First-principles data

chalcopyrite CaGeN2(1 1 0) surface, 3.8 Å slab; PBEsol+D3(BJ); computed band gap: 1.7 eV
ZrTiSi2 (Pmc21), (010) surface, 5.2 Å film; RPBE; work function: 3.5 eV
FeSi-type RuSi (P213), (001) surface, 7.0 Å film; DFT-PBEsol; mean distance to the nearest neighbour: 2.419 Å; distance between the film's outermost nuclei: 5.430 Å; shortest distance between two atoms: 2.409 Å
Nb2CN (Imm2); DFT (r2SCAN); density of states within about 0.2 eV of the Fermi level: 0.504 states/eV per atom; mean Fermi velocity: 3.520 10⁵ m/s
SnSiC2(1 1 0) surface (I-42d), 10.1 Å slab; DFT-PBE; mean distance to the nearest neighbour: 1.937 Å; distance between the film's outermost nuclei: 8.848 Å; shortest distance between two atoms: 1.798 Å
calcite-type GaBO3, gallium-site magnesium, on 1 of 8 sublattice sites; DFT-PBEsol; lattice constant a: 4.602 Å; lattice constant c: 14.26 Å; mean distance from the doped site to its 6 nearest neighbours: 2.077 Å; change in volume per atom: 1.185 %
TaNbC2(1 1 0) surface (P4/mmm), 8.9 Å slab; DFT-PBEsol; surface energy: 1.8 J/m²
CrPAs (C2/m); DFT-PBE; density of states within about 0.2 eV of the Fermi level: 0.255 states/eV per atom
rock-salt ScS(0 0 1) surface, 10.3 Å slab; DFT-PBE (remark: doubtful: it includes the strain energy of another functional's geometry); surface energy: 0.5 J/m²
ZrHfN2(1 1 0) surface (P4/mmm), 4.5 Å slab; DFT (r2SCAN); work function: 2.7 eV
beta-GaAlO3 (C2/m); DFT-PBE; lattice constant a: 12.28 Å; lattice constant b: 3.026 Å; lattice constant c: 5.765 Å
TiTaSiGe (Cm), (010) surface, 5.4 Å film; DFT-PBE; work function: 4.3 eV
ZrSiC2 (R3m); DFT-PBEsol; hole mass (harmonic mean over directions): 0.785 m_e
vacancy-ordered double perovskite Cs2SnCl6(1 1 1) surface, 12.4 Å slab; DFT-PBE; surface energy: 0.1 J/m²
cubic BaZrO3 (Pm-3m); optB88-vdW; longitudinal speed of sound in a polycrystal: 6.861 km/s; transverse speed of sound in a polycrystal: 3.998 km/s; elastic Debye temperature: 534.6 K; vs measured: Debye temperature = 544 K (from elastic constants, ultrasonic pulse echo)
NiPdSi(1 1 0) surface (F-43m), 9.8 Å slab; DFT-PBE; density of states within about 0.2 eV of the Fermi level: 0.483 states/eV per atom